When double perovskite Ba2MgWO6 in Fm-3m, No. 225 is calculated with PBE, the lattice constant a is 8.174 Å. As measured, it has a = 8.099 Å (powder X-ray diffraction).